First-principles data

| Compound | Space group | Method | Cell volume per atom [A^3/atom] | experiment |
|---|---|---|---|---|
| C15 Pt2La | Fd-3m | AM05 | 19.3 | volume = 19.63 Å³/atom (diffraction) |